formula	symmetry	functional	remark	bulk elastic modulus [GPa]	experiment
zincblende GaP	-	PBE+D3(BJ)	-	83	bulk modulus 88.7 GPa
BiCa$_{3}$Cl$_{3}$	No. 221	PET-OMat-S+D3(BJ) (machine-learned potential)	-	32	-
ordered Hf$_{0.5}$Ti$_{0.5}$NbSi$_{2}$	No. 6	PET-OMat-S (machine-learned potential)	-	167	-
Al$_{2}$CdAg$_{5}$	No. 25	PET-OMAD-S (machine-learned potential)	-	103	-
PtCo	No. 221	EAM (force field)	doubtful: the cell is unstable against strain in DFT	233	-
AuHgGe8	C222	SevenNet-l3i5 (machine-learned potential)	-	57	-
KGeI3	Pm-3m	LDA	-	24	-
ordered Ga$_{0.5}$Al$_{0.5}$P	No. 115	MACE-MPA-0 (machine-learned potential)	-	88	-